{"formula": "SrCrO4", "sg": "I41/a", "xc": "M06-SX", "computed widest band gap in the vicinity of the Fermi level [eV]": 4.415, "computed electronic gap between occupied and empty levels [eV]": 4.415, "experimental value": "SrCrO4 (P21/c): band gap = 2.44 eV (powder, UV-visible diffuse reflectance)"}
{"formula": "Ag₂CdI₄", "sg": "I4̄2m", "xc": "DFT (LDA)", "computed widest band gap in the vicinity of the Fermi level [eV]": 1.569, "computed electronic gap between occupied and empty levels [eV]": 1.569}